First-principles data

orthorhombic PbCl2 by LAK → volume per atom 27.8 Å³/atom; vs observed: volume 25.91 Å³/atom (diffraction)
wurtzite CdSe (P63mc) by DFT-HSE06 → volume per atom 29.0 Å³/atom; vs observed: volume 28.05 Å³/atom (diffraction)
HfMo2 (Fd-3m) by DFT-PBE → volume per atom 18.1 Å³/atom; vs observed: volume 17.93 Å³/atom (diffraction)
LiV3O8 (P21/m) by DFT-r2SCAN → volume per atom 11.2 Å³/atom; vs observed: volume 11.48 Å³/atom (diffraction)
Li2WO4-I by DFT-r2SCAN → volume per atom 13.6 Å³/atom; vs observed: volume 13.61 Å³/atom (diffraction)
K3SmGa3B12S12I (P6322) by DFT-PBE → volume per atom 21.6 Å³/atom; vs observed: volume 21.05 Å³/atom (293 K, diffraction)
SrCu2O2 (I41/amd) by rVV10 → volume per atom 15.2 Å³/atom
C15 ZrV2 by rVV10 → volume per atom 16.8 Å³/atom; vs observed: volume 17.09 Å³/atom (diffraction)
D022 NbAl3 (I4/mmm) by revTPSS → volume per atom 15.7 Å³/atom
chalcostibite CuSbS2 by DFT-r2SCAN → volume per atom 21.0 Å³/atom; vs observed: volume 20.70 Å³/atom (diffraction)
Hg3AsS4Cl (P63mc) by vdW-DF3-opt2 → volume per atom 24.2 Å³/atom
NaCl-type HfC by revTPSS → volume per atom 12.4 Å³/atom
calcite-type FeCO3 by AM05 → volume per atom 9.5 Å³/atom; vs observed: volume 9.75 Å³/atom (diffraction)
Y3Al5O12 garnet by revPBE → volume per atom 11.3 Å³/atom; vs observed: volume 10.77 Å³/atom (293 K, diffraction)
orthorhombic GeS by r2SCAN+D3 (remark: D3 may have made this false) → volume per atom 21.6 Å³/atom; vs observed: volume 20.54 Å³/atom (diffraction)
cubic TiBr4 by MACE-MPA-0 (a learned potential that was trained on PBE), at its own relaxed structure and not DFT's → volume per atom 51.1 Å³/atom; vs observed: volume 35.67 Å³/atom (diffraction)
Na2B8O13 (P21/c) by rev-vdW-DF2 → volume per atom 10.5 Å³/atom; vs observed: volume 10.70 Å³/atom (diffraction)
zabuyelite (Li2CO3) (C2/c) by r2SCAN+rVV10 → volume per atom 9.5 Å³/atom; vs observed: volume 9.73 Å³/atom (diffraction)
zinc-blende CdTe (F-43m) by MS2 → volume per atom 34.4 Å³/atom; vs observed: volume 34.01 Å³/atom (diffraction)
RbPb2Cl5 (P2_1/c) by DFT-HSE06 → volume per atom 29.7 Å³/atom
almandine (Fe3Al2Si3O12) by r2SCANh → volume per atom 9.5 Å³/atom; vs observed: volume 9.54 Å³/atom (100 K, diffraction)
NbRh3 (Pm-3m) by r2SCAN0 → volume per atom 14.1 Å³/atom; vs observed: volume 14.34 Å³/atom (diffraction)
tetragonal CsPb2Br5 (I4/mcm) by revTPSS → volume per atom 35.5 Å³/atom
CoSn-type RhPb by DFT-PBE → volume per atom 21.6 Å³/atom; vs observed: volume 20.61 Å³/atom (diffraction)